formula, symmetry, case, functional, mean atomic volume [Å3/atom], experimental value
tetragonal YBaCuFeO₅, "P4mm, no. 99", (001) plane strained biaxially by -1%, PET-OMat-S (machine-learned potential), 13, -
In2GaAlSb4, P3m1, -, PET-MAD-S 1.6 (machine-learned potential), 32, -
monoclinic ordered In₀.₅Ga₀.₅N, "Cm, no. 8", uniaxial strain ε = +1.5% along [001], DFT (PBEsol), 13, -
rock-salt yttrium monoantimonide, -, -, r2SCAN+SOC, 30, volume = 29.28 Å³/atom (diffraction)
beta-trisilicon tetranitride, -, relaxed from P63, PET-MAD-S 1.6+D3(BJ) (machine-learned potential), 10, "volume = 10.39 Å³/atom (200 K, diffraction)"
trigonal Sn₅SiGe₆, "P3m1, no. 156", (112̄0) plane strained biaxially by -1%, SevenNet-0+D3(BJ) (machine-learned potential), 27, -
rhombohedral CaSc₂HfO₆, "R32, no. 155", -, SevenNet-l3i5 (machine-learned potential), 12, -
monoclinic ordered SnSe₁.₂₅S₀.₇₅, "Cm, no. 8", "58% unlike-species pairs, Cm ordering", PBE+D3(BJ), 24, -
3C-carborundum, "F4̄3m, no. 216", -, non-SCC DFTB (tight binding), 11, volume = 10.35 Å³/atom (diffraction)
cubic CuCr₄AlS₈, "F4̄3m, no. 216", -, SevenNet-l3i5 (machine-learned potential), 18, -
monoclinic ordered Sn₀.₀₆₂₅Si₀.₄₃₇₅Ge₀.₅, "Pm, no. 6", (100) plane strained biaxially by +2%, PET-OMat-S (machine-learned potential), 23, -
orthorhombic hafnium monosilicide, "Cmmm, no. 65", -, PET-OMat-S (machine-learned potential), 18, HfSi (Pnma): volume = 16.97 Å³/atom (diffraction)